tetragonal SrCu2O2 [I41/amd, #141], +1.6% uniaxial strain along [110], other dimensions held / PBEsol (remark: without LO-TO splitting) / ω_max(Γ): 602 cm-1
KBeSb [P63/mmc] / PBEsol / electron effective mass m*: 0.46 m₀
trigonal Cs2BiF6 [P-3m1, #164] / HSE06 / G_VRH: 8.07 GPa / VRH Young's modulus: 21.10 GPa / C11: 32.11 GPa / C12: 14.34 GPa / C13: 12.67 GPa / C33: 23.56 GPa
tetragonal Ti2N2O [I4/mmm, #139] / PBEsol / bulk modulus B: 180 GPa
cubic Pd6Ag2B [Fm-3m, #225] / LDA (VWN) (remark: doubtful) / electronic density of states near the Fermi level (within about 0.2 eV): 0.449 states/eV per atom
rhombohedral caesium lead bromide [R-3c, #167] / PET-OMAD-S (machine-learned potential) / mean atomic volume: 39.4 Å3/atom; vs measured: CsPbBr3 (Pnma): volume = 39.83 Å³/atom (diffraction)
trigonal CsIrS2 [P-3m1, #164] / r2SCAN+D3(BJ)-ATM / mean atomic volume: 22.5 Å3/atom
K2Li2SeS [Imma] / LDA / mean atomic volume: 21.2 Å3/atom
CaCo2SiSb [I4mm] / r2SCAN+rVV10 / formation energy per atom: -0.42 eV atom⁻¹
Ga7P2Bi2Sb3 [R3m] / SevenNet-l3i5 (machine-learned potential) (remark: without LO-TO splitting) / ω_max(Γ): 327 cm-1
hexagonal Si2CGe [P63mc, #186], -1.5% biaxial strain in the (0001) plane / rMGGAC / electronic density of states near the Fermi level (within about 0.2 eV): 0.146 states/eV per atom
monoclinic Ta5Cr [C2/m, #12] / PBEsol / bulk modulus B: 213 GPa